Crystal, Space group, System, Theory, Calculated smallest direct gap [eV], observed
lanthanum oxyiodide (LaOI), "P4/nmm, No. 129", -, HSE06, 4.778, "band gap = 4.82 eV (powder, diffuse reflectance)"
SnGeSiN4, Pm, -, HSE06@PBE, 3.008, -
SiGe, Cm, at 1 GPa, PBE, 0.994, -
NaKGeF6, F-43m, -, HSE06@PBE, 8.365, -
yttrium oxide (Y₂O₃), "P3̄m1, No. 164", lattice fixed to that of La₂O₃, HSE06@PBE, 4.875, unstrained Y2O3 (Ia-3): band gap = 5.7 eV
tantalum pentoxide (Ta₂O₅), "Cmmm, No. 65", -, PBE0@PBE, 5.203, "Ta2O5 (Amm2): band gap = 4.0 eV (powder, diffuse reflectance)"
ordered BaZr₀.₅Ti₀.₅O₃, "Pmm2, No. 25", -, RPBE, 2.789, -
normal spinel Mg2TiO4, Fd-3m, -, PBE, 4.542, -
wurtzite GaN, P63mc, at 16 GPa, GW (G₀W₀@PBEsol), 3.735, GaN (P63mc) at ambient pressure: band gap = 3.34 eV
CdZnF4, Cmmm, -1% uniaxial strain along [100], HSE06@PBE, 5.337, -
ordered Ga₀.₂₅Al₀.₇₅As, "Pm, No. 6", -, PBE+D3(BJ), 1.190, "Ga0.25Al0.75As (alloy, F-43m): smallest direct gap = 2.42 eV (300 K, Schottky barrier photoresponse)"
WMoS2Se2, R3m, at 1 GPa, r2SCAN, 1.615, "WMoS2Se2 (alloy, P63/mmc): optical gap = 1.74 eV (nanostructure, UV-Vis absorbance)"
InScO3, P63/mmc, on the lattice of InGaO3, HSE06, 4.671, -
ordered MgGe₀.₅Si₀.₅N₂, "P2₁, No. 4", (010) plane strained biaxially by +0.5%, PW91, 3.598, -
CdZnSeTe, P3m1, -0.5% biaxial strain in the (0001) plane, r2SCAN, 0.346, -
ordered W₀.₅Mo₀.₅Se₀.₂₅Te₁.₇₅, "P3m1, No. 156", (0001) plane strained biaxially by +1%, rev-vdW-DF2, 0.561, -
sodium hydrogen selenate (NaHSeO₄), "P2₁/c, No. 14", -, PBE0@PBE, 6.598, -
BaNb2Bi2O11, R-3m, on the lattice of BaNb2V2O11, PBE, 1.162, -
MgZn2Se3, Imm2, +1.5% uniaxial strain along [001], RPBE, 1.568, -
ordered PbHf₀.₅Ti₀.₅O₃, "P4/mmm, No. 123", -, PW91, 1.675, -
Hf2ZrS6, P-3m1, +0.75% uniaxial strain along [1-100], LDA, 1.274, -
ordered InSb₀.₇₅As₀.₂₅, "P4̄3m, No. 215", lattice fixed to that of Ga₄Sb₃As, revPBE+D3(BJ), 0.450, -
Na₂ZnBr₄, "Pnma, No. 62", (001) plane strained biaxially by -1.5%, optB86b-vdW, 3.737, -
Ruddlesden-Popper Sr2SnO4, I4/mmm, "+2% biaxial strain in the (001) plane, other dimensions held", HSE06@PBE, 4.521, "unstrained Sr2SnO4 (Cmce): optical gap = 4.6 eV (roughly, at an unstated temperature, by optical absorption)"
sodium niobate (NaNbO₃), "Amm2, No. 38", -, PBE0@PBE, 5.484, "NaNbO3 (Pbcm): smallest direct gap = 4.45 eV (295 K, spectroscopic ellipsometry)"
lithium hexafluoroaurate (LiAuF₆), "R3̄, No. 148", (0001) plane strained biaxially by -0.8%, HSE06@PBE, 4.400, -
TiSiC2, Cm, at 4 GPa, PBE, 1.007, -
ordered GeZr₀.₅Ti₀.₅O₃, "P4/mmm, No. 123", -, HSE06, 2.724, -
CsAu₃Se₂, "P3̄m1, No. 164", "(101̄0)-plane biaxial strain: -2.25%, cell clamped out of plane", WC, 1.528, -
rocksalt lead telluride, "Fm3̄m, No. 225", -, PBE0, 1.509, "smallest direct gap = 0.32 eV (rocksalt, 300 K)"
titanium orthosilicate (TiSiO₄), "I4₁md, No. 109", -, GW (G₀W₀@PBE), 3.283, -
MgZnO2, P-4m2, -1.5% biaxial strain in the (001) plane, GW (G₀W₀@PBE), 3.603, "MgZnO2 (alloy, P63mc): band gap = 4.5 eV (film)"